First-principles data

r2SCAN+rVV10 gives Ta5Mo [P4/mmm] a bulk elastic modulus of 217 GPa.

r2SCAN+D4 gives As2Se6S [C2/m] an energy barrier for interlayer sliding of 1.97 meV/Å² and a sliding barrier ΔE_slide (larger value if there are two inequivalent gaps) of 1.97 meV/Å².

r2SCAN+rVV10 gives Ag2CdSnTe3S [Cm] a calculated density of 5.83 g/cm³, an energy relative to the most stable decomposition products of 53 meV/atom and a cohesive energy E_c of 2.98 eV/atom.

hybrid DFT (HSE06) gives Li2FeGaO4 [Pc] a calculated lowest direct bandgap of 4.91 eV.

band alignment (HSE06, as a correction to r2SCAN+rVV10) predicts that the (110) surface of ZnTe [F-43m] has a HSE06 driving force for photocatalytic H₂ evolution at pH 7 of 0.87 eV, an E(O₂/H₂O) − E_V (HSE06, pH 7) of 0.33 eV and a HSE06 limiting driving force for water splitting at pH 7 on the most stable surface of 0.33 eV.

DFT (r2SCAN) gives the (01-12) surface of PbMo6S8 [R-3] a workfunction of 5.29 eV.

DFT (r2SCAN) gives BaPdP2O7 (001) [Pnma] a surface energy γ of 0.61 J m-2.

r2SCAN+rVV10 gives La16Pd15ZnSb32 [I-42m] a net magnetic moment μ of 0.00 μB/atom.

r2SCAN, against HSE06's band edges gives an arsenic interstitial (As_i) in Al7BN8 [Cm] a donor transition level below the conduction band minimum of 2.25 eV, an acceptor ionization energy of 3.29 eV and a trap depth of the deepest defect level, relative to the nearest band edge of 2.25 eV.

DFT (r2SCAN) gives YRu2RhB2 [Cmmm] a G-modulus of 118 GPa and an elastic modulus of 302 GPa.

hybrid DFT (HSE06) predicts that LuBiO4 [P4/nbm] has a calculated energy band gap of 2.33 eV.

r2SCANh gives a neutral O vacancy in Zr3GeO8 [I-42m] a change in net spin moment caused by a single vacancy of 0.00 Bohr magnetons.

DFT (r2SCAN) predicts that LaIr2 [Fd-3m] has an atomic volume of 19.0 Å³ per atom. As measured, it has a volume of 18.92 Å³/atom (diffraction).

DFT (r2SCAN) predicts that TiNi4P2 [P42/mnm] has an E_form of -0.72 eV/atom.

r2SCAN+U+rVV10 gives CaMo2O4 [Fd-3m] a net magnetic moment μ of 0.00 μB/atom.

DFT (r2SCAN) predicts that CeRu3B2 (21-30) [P6/mmm] (remark: perhaps lowered by a distortion) has a surface energy γ of 2.25 J m-2.

hybrid DFT (HSE06) gives Sr6Si2O [P21/c] a calculated energy band gap of 0.58 eV.

DFT (r2SCAN) gives Hf4NiIr (310) [I422] a workfunction of 3.86 eV.

the study of a defect (r2SCAN+rVV10, along one configuration coordinate) gives substitutional arsenic on the selenium site (AsSe) in GeSe2 [Fdd2] a full width at half height of the defect luminescence band at 300 K of 0.30 eV and a Huang–Rhys parameter S of the defect center of 9.4.

DFT (r2SCAN) predicts that SmPd3Se4 [Pm-3n] has a calculated density of 7.54 g/cm³, an energy relative to the most stable decomposition products of 14 meV/atom and a total density of states (TDOS) at E_F of 0.40 per eV per atom.

r2SCAN+rVV10 gives Ga2SeS5 [P1] a bulk elastic modulus of 21 GPa.

DFT (r2SCAN) gives Zr4Rh2N [Fd-3m] an E_form of -1.11 eV/atom.

DFT (r2SCAN) predicts that CaRh2Sn (110) [Fm-3m] has a DFT-r2SCAN adsorption energy of atomic carbon of 1.638 eV, an energy of adsorption of CH3 (r²SCAN meta-GGA) of 0.53 eV and a r2SCAN adsorption energy of C relative to that of CH3 of 1.10 eV.

r2SCAN+U predicts that ScVO3 (111) [Ibca] (on: cation) (remark: with the H2O split) has an E_ads (H2O, metal/metalloid ion site) of -1.84 eV and a cation-site adsorption energy of H2O relative to that of NH3 of -0.85 eV.